DFT results

1. Ta2SeS (space group P-6m2): PBEsol+SOC density of states within about 0.2 eV of the Fermi level 0.648 states/eV per atom, mean Fermi velocity 5.028 10⁵ m/s
2. Ge2Ga2Te5 (space group R3m): r2SCAN+rVV10 (remark: doubtful) density of states within about 0.2 eV of the Fermi level 0.257 states/eV per atom
3. Sc (space group Fm-3m): DFT (PBEsol) density of states within about 0.2 eV of the Fermi level 1.849 states/eV per atom, mean Fermi velocity 2.729 10⁵ m/s, shear modulus (Hill average) 24.78 GPa, Young's modulus (Hill average) 64.51 GPa, elastic constant C11 73.94 GPa, elastic constant C12 44.38 GPa; vs experimental value: Sc (P63/mmc): Young's modulus 74.4 GPa (CRC handbook value); Sc (α, hcp, P63/mmc): shear modulus 29.4 GPa (300 K)
4. C11b Cr2Al (space group I4/mmm), +1% uniaxial strain along [110]: SCAN density of states within about 0.2 eV of the Fermi level 0.770 states/eV per atom, mean Fermi velocity 3.045 10⁵ m/s
5. PtLiF6 (space group R-3), -0.75% isotropic strain within the (0001) plane: DFT (PBE) density of states within about 0.2 eV of the Fermi level 0.975 states/eV per atom, energy relative to the unstrained cell 0.079 meV/atom, mean in-plane stress, positive in tension -0.188 GPa
6. InGa2As2Sb (space group P3m1): DFT (PBE) (remark: doubtful) density of states within about 0.2 eV of the Fermi level 0.020 states/eV per atom
7. NiCoGe2 (space group Pmc2_1), -2% isotropic strain within the (100) plane: DFT (r2SCAN) (remark: doubtful) density of states within about 0.2 eV of the Fermi level 0.241 states/eV per atom
8. fcc Pd: DFT (PBEsol) density of states within about 0.2 eV of the Fermi level 2.138 states/eV per atom, mean Fermi velocity 2.965 10⁵ m/s, shear modulus (Hill average) 51.56 GPa, Young's modulus (Hill average) 142.8 GPa, elastic constant C11 245.2 GPa, elastic constant C12 186.1 GPa; vs experimental value: shear modulus 46 GPa, Young's modulus 124 GPa (298 K), C11 227.1 GPa (single crystal, 300 K), C12 176 GPa (cubic, single crystal)
9. MoCeSi (space group P4/nmm), keeping the CeFeSi lattice: DFT (PBEsol) density of states within about 0.2 eV of the Fermi level 1.488 states/eV per atom
10. L21 SnNi2Mn: DFT (PBEsol) density of states within about 0.2 eV of the Fermi level 0.659 states/eV per atom, mean Fermi velocity 4.404 10⁵ m/s, spin polarisation near the Fermi level -28.25 %, largest spin moment on one atom 3.452 μB
11. ZnCu3PdV3 (space group P4mm): DFT (PBE) density of states within about 0.2 eV of the Fermi level 0.654 states/eV per atom
12. Zr5C2N3 (space group C2/m): DFT (PBE) density of states within about 0.2 eV of the Fermi level 0.255 states/eV per atom
13. AuCuGe2 (space group Pmn2_1): DFT (PBE) density of states within about 0.2 eV of the Fermi level 0.356 states/eV per atom
14. Ti4HfN5 (space group C2/m): DFT (r2SCAN) density of states within about 0.2 eV of the Fermi level 0.394 states/eV per atom
15. kappa-AlFe3C: DFT (PBE) density of states within about 0.2 eV of the Fermi level 0.934 states/eV per atom, spin polarisation near the Fermi level -55.27 %, largest spin moment on one atom 1.076 μB
16. TiReTe4 (space group P-6m2), at 4 GPa: r2SCAN+rVV10 density of states within about 0.2 eV of the Fermi level 0.651 states/eV per atom
17. TiGeSi (space group C2/c), +1.5% axial strain in the [100] direction: DFT (PBE) density of states within about 0.2 eV of the Fermi level 0.364 states/eV per atom, energy relative to the unstrained cell 2.293 meV/atom, uniaxial stress, positive in tension 3.422 GPa
18. LaB6 (space group Pm-3m), external pressure of 10 GPa: DFT (PBE) density of states within about 0.2 eV of the Fermi level 0.121 states/eV per atom
19. RuTa (space group P4/mmm): DFT (PBEsol) density of states within about 0.2 eV of the Fermi level 1.005 states/eV per atom, mean Fermi velocity 4.884 10⁵ m/s
20. CaCu5-type LaCu5 (space group P6/mmm): LAK density of states within about 0.2 eV of the Fermi level 0.625 states/eV per atom
21. NiCoMo (space group P3m1): DFT (LDA) density of states within about 0.2 eV of the Fermi level 1.212 states/eV per atom, mean Fermi velocity 2.876 10⁵ m/s, spin polarisation near the Fermi level 1.90 %, largest spin moment on one atom 0.601 μB
22. BiNdNa2Sb (space group P4/nmm): DFT (PBEsol) density of states within about 0.2 eV of the Fermi level 1.132 states/eV per atom, spin polarisation near the Fermi level 91.10 %, largest spin moment on one atom 3.317 μB
23. Cu6AlSn (space group Pmm2): PBEsol+D3 density of states within about 0.2 eV of the Fermi level 0.278 states/eV per atom
24. Sn2Ag3Ni3 (space group Pmm2), +0.5% isotropic strain within the (010) plane: DFT (PBE) density of states within about 0.2 eV of the Fermi level 0.624 states/eV per atom